Simulation summary

According to r²SCAN, cubic Rh16Si7Zr6 (Fm-3m) has a volume of 14.8 Å³/atom. At the r²SCAN+U level, beta-Cl3CrRb shows a mass per unit volume of 2.99 g/cm³ and an E_hull (compound itself excluded from the hull) of -8 meV per atom. At the r²SCAN level, orthorhombic Ag2NaO4Rb2 (Cmcm) shows a calculated min. direct gap of 0.90 eV. According to r²SCAN, cubic perovskite BaO3Si (Pm-3m) has a mass per unit volume of 6.51 g/cm³, an E_hull (compound itself excluded from the hull) of 521 meV per atom and a cohesive energy E_c of 5.77 eV/atom. In the lab, BaO3Si (P212121) shows a density of 4.4 g/cm³. At the r²SCAN+rVV10 level, rhombohedral ordered UAs0.5P0.5 (R-3m) shows a maximum local magnetic moment of 2.25 Bohr magnetons, a magnetization of 0.00 T, a magnitude of the spin polarisation P at the Fermi energy of 0.0 % and an energy advantage of parallel spin alignment over the best alternative arrangement of -14 meV per magnetic atom. At the r²SCAN+rVV10 level, monoclinic Rb2S4SiZn (C2) shows a mass per unit volume of 3.02 g/cm³, an E_hull (compound itself excluded from the hull) of 18 meV per atom and a cohesive energy E_c of 3.77 eV/atom. At the r²SCAN level, trigonal AsBaNaO4 (P3m1) shows a volume of 15.2 Å³/atom. According to r²SCAN+U, monoclinic AsNiO5Rh (C2/c) has a net magnetization of 0.00 μB per atom. At the HSEsol level, tetragonal Na2TaTe4Tl (I-42m) shows a formation enthalpy of -0.58 eV/atom. At the r²SCAN level, trigonal AsCuMg (P-3) shows a mass per unit volume of 4.46 g/cm³, an E_hull (compound itself excluded from the hull) of 210 meV per atom and a cohesive energy E_c of 3.06 eV/atom. According to r²SCAN, Ti3Fe4Al (I4/mmm) has a volume of 12.3 Å³/atom. According to HSE, trigonal Cl2Co (P-3m1) has a calculated VBM–CBM gap of 4.17 eV. When Cl2Co (R-3m) is measured, the optical gap is 3.35 eV (single crystal, charge-transfer absorption edge). According to r²SCAN+U+rVV10, triclinic Br6FeTh (P1) has a mass per unit volume of 4.93 g/cm³ and an E_hull (compound itself excluded from the hull) of 48 meV per atom. At the BEEF-vdW against the same structure level, cubic MnO2 (Fd-3m) (compare: structure) shows an energy above the lower-energy structure in the trial report (BEEF-vdW) of 46 meV per atom. At the r²SCAN+U level, monoclinic Co11O16 (C2/m) shows a maximum local magnetic moment of 2.72 Bohr magnetons, a magnetization of 0.67 T, a magnitude of the spin polarisation P at the Fermi energy of 100 % and an energy advantage of parallel spin alignment over the best alternative arrangement of 460.3 meV per magnetic atom. According to r²SCAN, hexagonal AuGaNa (P-62m) has a net magnetization of 0.00 μB per atom. According to HSE, hexagonal Nb2O6Sr (P63/m) has a calculated VBM–CBM gap of 5.42 eV. Measurements on Nb2O6Sr (P21/c) find a band gap of 4.18 eV (powder, UV-vis diffuse reflectance absorption edge). According to GGA-PBE, triclinic AuNa3P2 (P-1) has a mass per unit volume of 3.51 g/cm³, an E_hull (compound itself excluded from the hull) of 98 meV per atom, a cohesive energy E_c of 2.58 eV/atom and a total density of states (TDOS) at E_F of 0.06 per eV per atom. At the r²SCAN level, CoCu2Ga6 (Immm) shows a formation enthalpy of -0.11 eV/atom. According to r²SCAN, monoclinic Li3O9Ti4 (C2/m) has a volume of 9.7 Å³/atom. At the r²SCAN level, hexagonal Al3Th2Zn (P6/mmm) shows an elastic shear modulus of 61 GPa and a Young's modulus of 148 GPa. At the GGA-PBE level, rhombohedral F6PbSn (R-3) shows a volume of 14.6 Å³/atom. According to r²SCAN+U, hexagonal MnO (P-6m2) has a volume of 11.0 Å³/atom. When MnO (Fm-3m) is measured, the volume is 10.99 Å³/atom (diffraction). According to HSE, CuAl2Cl7 (P-421m) has a calculated min. direct gap of 4.53 eV.